Within DFT (LDA), MgTiB4 [P6/mmm] is found to have a theoretical VBM–CBM gap of 0.00 eV. Within DFT-PBE, a neutral Cu self-interstitial (Cu$_{i}$) in 3R-copper indium oxide (under -2% of biaxial strain in the (0001) plane, 28-atom cell) is found to have a maximum host-atom displacement of 0.384 Å. Within DFT-PBEsol, a Sb-for-Si substitution (SbSi) in tr3-calcium disilicide (under -1.2% of biaxial strain in the (0001) plane, 3.12% Sb) is found to have a mean density of states in a window of roughly ±0.4 eV centred on E$_F$ of 0.260 states/eV per atom. A neutral Al-site vacancy (VAl) in ordered In$_{0.6}$Al$_{0.4}$P [Imm2, orthorhombic] (30-atom cell) was studied in DFT-PBE, where its theoretical maximum gap around the Fermi energy equals 1.344 eV and its theoretical occupied-unoccupied gap equals 0.000 eV. Experiment gives In0.6Al0.4P (alloy, P63mc) a band gap of 2.23 eV (nanostructure, 300 K, photoluminescence). Within WC, a neutral Co-site vacancy (VCo) (site 1 of 2) in Co$_3$LiO$_6$ [C2/m, monoclinic] (30-atom cell) is found to have a total magnetization of the cell of 9 Bohr magnetons and a maximum local spin moment of 0.842 Bohr magnetons. An isolated sheet of MoSe$_2$Te$_6$W$_3$ was studied in DFT (LDA), where its ΔE$_{mix}$ vs. isostructural 2D W$_2$SeTe$_3$ and 2D Mo$_2$SeTe$_3$ equals 1.771 meV/atom. Ag$_{12}$AlSb$_2$Si [Fmm2, orthorhombic] was studied in rSCAN (remark: doubtful: it includes the strain energy of another functional's geometry), where its energy relative to the composition-weighted average of Ag$_6$SiSb and Ag$_6$AlSb in their Pmm2 forms equals 0.553 meV/atom. ordered Zn$_{0.5}$Cd$_{0.5}$O [P4/mmm, tetragonal] was studied in DFT-PBE, where its K$_0$ equals 141 GPa. Within DFT (LDA), a (110) slab of Au$_4$Ti [I4/m, tetragonal] (13.6 Å film) is found to have a work function of 5.41 eV. Within PW91, a (111)-oriented film of iridium (about 11 Å thick) is found to have a mean density of states in a window of roughly ±0.2 eV centred on E$_F$ of 1.131 states/eV per atom. Within DFT-PBE, B3 aluminium arsenide is found to have a maximum phonon frequency at Γ (simulation cell) of 375.9 cm^-1. The (11-20) surface of hcp Hf [P63/mmc] (8.0 Å film) was studied in DFT-PBE, where its surface energy equals 1.85 J m-2. Within DFT (r2SCAN), a (001) slab of IrNbSi [Pnma, orthorhombic] (10.9 Å film) is found to have a surface energy of 2.99 J m-2. A (11$\bar{2}$0) slab of lanthanum yttriate [P3m1, trigonal] (5.7 Å film) was studied in PW91, where its ionisation energy equals 3.64 eV. Within optB86b-vdW, a Cr-for-Mo substitution (CrMo) in ordered W$_{0.75}$Mo$_{0.25}$ [R$\bar{3}$m, rhombohedral] (under +1% of biaxial strain in the (0001) plane ({111} on the underlying cubic axes), 20% Cr) is found to have a mean density of states in a window of roughly ±0.4 eV centred on E$_F$ of 0.562 states/eV per atom. Al substituting for Ge (site 3 of 3) in Ge3Si5 [P3m1] (1 in 12) was studied in MACE-MPA-0 (machine-learned potential), where its ΔE$_{sub}$ equals 0.35 eV. Within rev-vdW-DF2, gamma-gallium(II) selenide [R3m, rhombohedral] is found to have a V/N of 24.9 Å³/atom. Experiment gives GaSe (P63/mmc) a volume of 24.24 Å³/atom (diffraction). Within PET-OMAD-S (machine-learned potential), zinc-blende cadmium(II) telluride [F$\bar{4}$3m, cubic] is found to have a VRH shear modulus G of 13.58 GPa, a Hill-averaged Young's modulus of 36.67 GPa, an elastic tensor component C$_{11}$ of 51.54 GPa, an elastic tensor component C$_{12}$ of 35.43 GPa, an elastic tensor component C$_{44}$ of 19.27 GPa and a Poisson's ratio (Voigt–Reuss–Hill average) of 0.350. As measured, CdTe (F-43m) has a shear modulus of 14.2 GPa, a Young's modulus of 37 GPa (zincblende), a C11 of 53.5 GPa (cubic), a C12 of 37.4 GPa (293 K), a C44 of 19.94 GPa (zincblende, 298 K) and a Poisson's ratio of 0.4. CdF$_6$Pt [R$\bar{3}$, rhombohedral] was studied in DFT-PBEsol (remark: doubtful), where its lattice parameter a equals 5.168 Å. Experiment gives it a = 5.116 Å (single crystal, X-ray diffraction). The (010) surface of CaZrCo4Si4 [C2/m] (3.8 Å film) was studied in DFT-PBEsol, where its surface energy equals 2.26 J m-2. Within DFT (LDA), caesium bifluoride [I4/mcm, tetragonal] is found to have a theoretical VBM–CBM gap of 6.42 eV. A (010) slab of Mg$_2$N$_6$Si$_3$Zn [Cm, monoclinic] (13.8 Å film) was studied in DFT-PBE, where its mean distance to the closest neighbouring atom equals 1.779 Å, its vertical distance between the film's topmost and bottommost nuclei equals 13.14 Å and its minimum atomic pair distance r$_{min}$ equals 1.639 Å. Within DFT (LDA), a (001)-oriented film of ClKO$_4$ (about 7 Å thick) is found to have an electron affinity of 2.08 eV. AlCoCuMn [P4mm, tetragonal] was studied in DFT-PBE (remark: not the ground state), where its ΔH$_f$ equals -0.16 eV atom⁻¹.